Computed values

[HSE06 hybrid DFT] SrLaAgSe3 (C2/m), +1.5% biaxial strain in the (010) plane: length of lattice vector a = 19.10 Å, cell parameter along the b axis = 4.209 Å, cell parameter along the c axis = 8.850 Å, volumetric mass density = 5.498 g/cm³, average nearest-neighbor distance ⟨d_NN⟩ = 2.899 Å, shortest bond length from Ag to its first coordination sphere = 2.712 Å
[GGA-PBEsol] Sn₂Mn₂Ba (I4/mmm): length of lattice vector a = 4.605 Å, cell parameter along the c axis = 11.50 Å, volumetric mass density = 6.601 g/cm³, average nearest-neighbor distance ⟨d_NN⟩ = 2.862 Å
[r2SCAN meta-GGA] Cr₂MnGeS₆ (R3), R3-type order, 100% pairs of dissimilar atoms: length of lattice vector a = 6.126 Å, cell parameter along the c axis = 16.56 Å, volumetric mass density = 3.924 g/cm³, average nearest-neighbor distance ⟨d_NN⟩ = 2.400 Å
[r2SCAN meta-GGA] ZnSn₄PbSe₆ (P2/m): length of lattice vector a = 7.339 Å, cell parameter along the b axis = 4.258 Å, cell parameter along the c axis = 10.25 Å, volumetric mass density = 6.334 g/cm³, average nearest-neighbor distance ⟨d_NN⟩ = 2.795 Å, angle between the a and c axes of the conventional cell = 91.23 degrees
[r2SCAN+D3(BJ)] C3HClS3 (P21/c): length of lattice vector a = 3.988 Å, cell parameter along the b axis = 10.61 Å, cell parameter along the c axis = 13.53 Å, volumetric mass density = 1.966 g/cm³, average nearest-neighbor distance ⟨d_NN⟩ = 1.497 Å, angle between the a and c axes of the conventional cell = 95.30 degrees
[GGA-PBEsol] Mn3FePd4 (P2/m), +0.5% biaxial strain in the (001) plane: length of lattice vector a = 4.522 Å, cell parameter along the b axis = 2.858 Å, cell parameter along the c axis = 8.948 Å, volumetric mass density = 9.486 g/cm³, average nearest-neighbor distance ⟨d_NN⟩ = 2.651 Å, shortest bond length from Pd to its first coordination sphere = 2.638 Å
[GGA-PBEsol] UAsTe (P4/nmm), ε_biax = +3% in the (001) plane: length of lattice vector a = 4.194 Å, cell parameter along the c axis = 8.329 Å, volumetric mass density = 9.988 g/cm³, average nearest-neighbor distance ⟨d_NN⟩ = 3.003 Å, shortest bond length from As to its first coordination sphere = 2.942 Å, longest As bond length in the first coordination shell = 2.965 Å [experimental value: unstrained UAsTe (UGeTe type, I4/mmm): density = 9.836 g/cm³ (X-ray diffraction); unstrained UAsTe (P4/nmm): a = 4.167, c = 8.764 Å (diffraction)]
[r2SCAN meta-GGA] Al₂CuO₄ spinel, under 3 GPa: length of lattice vector a = 8.034 Å, volumetric mass density = 4.650 g/cm³, average nearest-neighbor distance ⟨d_NN⟩ = 1.906 Å, shortest bond length from O to its first coordination sphere = 1.900 Å, longest O bond length in the first coordination shell = 1.940 Å, ΔV/V = -1.388 % [experimental value: Al2CuO4 (Fd-3m) at ambient pressure: a = 8.077 Å (300 K, joint neutron and X-ray powder diffraction refinement); Al2CuO4 (spinel, Fd-3m) at ambient pressure: density = 4.55 g/cm³ (X-ray density)]
[r2SCAN meta-GGA] HfN (P6₃/mmc): length of lattice vector a = 3.144 Å, cell parameter along the c axis = 5.427 Å, volumetric mass density = 13.76 g/cm³, average nearest-neighbor distance ⟨d_NN⟩ = 2.266 Å, shortest bond length from Hf to its first coordination sphere = 2.266 Å, longest Hf bond length in the first coordination shell = 2.266 Å [experimental value: HfN (Fm-3m): density = 13.8 g/cm³]
[r2SCAN+D3(BJ)] C2H6N10O2 (P-1): length of lattice vector a = 4.758 Å, cell parameter along the b axis = 5.849 Å, cell parameter along the c axis = 6.714 Å, volumetric mass density = 1.931 g/cm³, average nearest-neighbor distance ⟨d_NN⟩ = 1.210 Å, shortest bond length from H to its first coordination sphere = 1.047 Å [experimental value: a = 4.751, b = 5.91, c = 6.702 Å (single crystal, 298 K, single-crystal X-ray diffraction, on the paper's own axes)]
[r2SCAN meta-GGA] Bi₃CuAuCo (P3̄m1): length of lattice vector a = 4.338 Å, cell parameter along the c axis = 16.07 Å, volumetric mass density = 12.00 g/cm³, average nearest-neighbor distance ⟨d_NN⟩ = 2.696 Å, shortest bond length from Cu to its first coordination sphere = 2.542 Å, longest Cu bond length in the first coordination shell = 2.848 Å
[r2SCAN meta-GGA] Ga₅InAsSb₅ (P3m1): length of lattice vector a = 4.336 Å, cell parameter along the c axis = 21.21 Å, volumetric mass density = 5.516 g/cm³, average nearest-neighbor distance ⟨d_NN⟩ = 2.620 Å, shortest bond length from Sb to its first coordination sphere = 2.651 Å, longest Sb bond length in the first coordination shell = 2.838 Å